{"compound": "Co8AsP3", "space_group": "Pm", "method": "GGA-PBEsol", "largest spin moment on one atom [μB]": 0.152, "energy of mixing from Co2P and Co2As in the Pnma structure [meV/atom]": 5.547}
{"compound": "ReAg2Cl6", "space_group": "R-3", "system": "ultrathin sheet, 2 layers", "method": "LDA", "largest spin moment on one atom [μB]": 2.036}
{"compound": "LuAgV4O12", "space_group": "P-1", "system": "neutral vanadium interstitial, 36-atom cell", "method": "GGA-PBEsol", "remark": "doubtful", "largest spin moment on one atom [μB]": 0.912}
{"compound": "Mn3SnN", "space_group": "R-3m", "observed": "Mn3SnN (Pm-3m): ordered moment = 2.5 μB (powder, for Mn, 250 K, neutron diffraction)", "method": "HSE06", "largest spin moment on one atom [μB]": 3.308}
{"compound": "double perovskite Ba2ZnWO6", "system": "neutral W_Zn center, 40-atom cell", "method": "r²SCAN", "remark": "doubtful: two programs disagree under PBEsol", "largest spin moment on one atom [μB]": 1.416}
{"compound": "Zr4Co4BiSb3", "space_group": "P-43m", "system": "neutral Zr_Co center, 24-atom cell", "method": "GGA-PBE", "largest spin moment on one atom [μB]": 1.163}
{"compound": "MnS", "space_group": "R-3m", "observed": "MnS (Fm-3m): ordered moment = 4.54 μB (powder, for Mn, 4.2 K, neutron diffraction)", "method": "LAK", "largest spin moment on one atom [μB]": 4.308}
{"compound": "cubic Sr2NiWO6", "space_group": "Fm-3m", "observed": "Sr2NiWO6 (tetragonal B-site ordered double perovskite, I4/m): ordered moment = 1.9 μB (for Ni, 1.5 K, neutron powder diffraction)", "method": "SCAN", "largest spin moment on one atom [μB]": 1.693}
{"compound": "Na2HgO2", "system": "(110) film, about 7 Å thick, with Cu for the outermost Hg", "method": "PBE+D3(BJ)", "largest spin moment on one atom [μB]": 0.341}
{"compound": "Na6MnTe4", "space_group": "P63mc", "method": "WC", "largest spin moment on one atom [μB]": 4.452}
{"compound": "AgP2VSe6", "space_group": "C2", "system": "ultrathin sheet, 2 layers", "method": "GGA-PBE", "largest spin moment on one atom [μB]": 2.065}
{"compound": "H2CoO2", "space_group": "C2/m", "method": "LDA+U", "largest spin moment on one atom [μB]": 2.529}